Computed values

crystal, symmetry, system, functional, remark, atomic volume [Å³/atom], lab value
LuS2, "C2/m, No. 12", -, WC, -, 20.9, -
IrAl3, "P63/mmc, No. 194", -, HSE06, -, 15.2, -
Ti2CrZn, "P4/mmm, No. 123", -, PBEsol, -, 14.2, -
Heusler VCo2Sn, -, -, r2SCAN, -, 13.3, volume = 13.46 Å³/atom (diffraction)
NaCu7O4, "C2/m, No. 12", -, PBEsol, -, 13.3, -
VMo3, "Fm-3m, No. 225", -, SevenNet-0 (machine-learned potential), -, 15.2, -
IrCo2Pt2, P4/n, -, MACE-MPA-0 (machine-learned potential), -, 13.7, -
RbYbSe2, "R-3m, No. 166", "(0001) biaxial strain, ε = -1%", r2SCAN, doubtful: two programs disagree under PBEsol, 29.2, -
Ag7Ge, "Fm-3m, No. 225", "(001) biaxial strain, ε = +0.5%", SOGGA, -, 16.5, -
SrMnO3, R-3c, -, r2SCAN, not the ground state, 11.0, SrMnO3 (P63/mmc): volume = 11.64 Å³/atom (diffraction)
MgInAsSe, "R3m, No. 160", -, SevenNet-0 (machine-learned potential), -, 28.5, -
Li3AgCl4, "R3m, No. 160", -, HSE06, -, 22.2, -